Computed values

tetragonal Ti₃Ga (I4/mmm) was studied in HSE, where its mean atomic volume equals 16.2 Å3/atom. As measured, Ti3Ga (P63/mmc) has a volume of 16.54 Å³/atom (diffraction). Within HSE, hexagonal SrPtAl (P6̄2m) is found to have a c33 of 141.0 GPa, a c44 of 44.15 GPa, a VRH Poisson's ratio of 0.406, a longitudinal acoustic velocity (polycrystalline average) of 3.463 km s⁻¹, a transverse acoustic velocity v_T in polycrystalline form of 1.381 km s⁻¹ and a Debye characteristic temperature from elastic data of 166.6 K. Within MACE-MPA-0+D3(BJ) (machine-learned potential), hexagonal-diamond Ge (P63/mmc) (+3% shear strain between [0001] and [11-20]) is found to have a softest optical mode frequency at q = 0 (negative if unstable) of 73.35 cm⁻¹. Within r²SCAN, orthorhombic Al₄NP₂As (Pmm2) (uniaxial [001] strain of +0.5%) is found to have a calculated band gap of 1.18 eV.